Calculated properties

B2 ScRu in Pm-3m, -3.6% uniaxial strain along [001], other dimensions held / DFT (PBE) / calculated band gap: 0.00 eV
Pb2SSe in P4/mmm, +3% uniaxial strain along [001], other dimensions held / HSE06@PBE / calculated band gap: 0.54 eV; vs lab value: unstrained PbS0.5Se0.5 (alloy, Fm-3m): band gap = 0.33 eV (300 K)
InGaAlN3 in P3m1 / PBE0 / calculated band gap: 2.64 eV
rhombohedral As₂GaIn in R3m, on the lattice of InGaP2 / DFT (PBEsol) / calculated band gap: 0.22 eV; vs lab value: Ga0.5In0.5As (alloy): band gap = 0.8 eV (polycrystal, 100 K, direct, n = 5e16 to 2.5e18 cm-3, photoconductivity)
trigonal AsGeNPb in P3m1, on the lattice of PbTiNAs / DFT (r2SCAN) / calculated band gap: 0.00 eV
hexagonal ClGa₂Sb in P-6m2, at 2 GPa / DFT-LDA / calculated band gap: 0.00 eV
WFe2Al in Fm-3m / DFT (PBE) (remark: not the ground state) / calculated band gap: 0.00 eV
orthorhombic CHfN₂Ti₂ in Imm2, +1% uniaxial strain along [100] / LAK / calculated band gap: 0.00 eV
hexagonal AgCo₃ in P-6m2 / WC / calculated band gap: 0.00 eV
rhombohedral Ag₂Sn₂SrZr in R3m, -0.8% biaxial strain in the (0001) plane / TPSS / calculated band gap: 0.00 eV
trigonal Cd₄Pb₂S₃Se₃ in P3m1 / hybrid DFT (HSE06) / calculated band gap: 1.80 eV
rhombohedral Al₂B₂GaN₅ in R3m, R3m order with 0% unlike pairs / DFT (r2SCAN) / calculated band gap: 3.10 eV
trigonal AlN₂Sc in P3m1 / optB88-vdW / calculated band gap: 3.13 eV
orthorhombic O₄SiZr in Cmmm / DFT (r2SCAN) / calculated band gap: 1.98 eV; vs lab value: O4SiZr (I41/amd): band gap = 7.1 eV (estimate from synchrotron-excited luminescence spectra)
hexagonal Ge₃N₈Sn₃ in P-6 / HSE06@PBE / calculated band gap: 1.99 eV
Li3AgAuCl5 in Imm2 / PBE+D3(BJ) / calculated band gap: 0.96 eV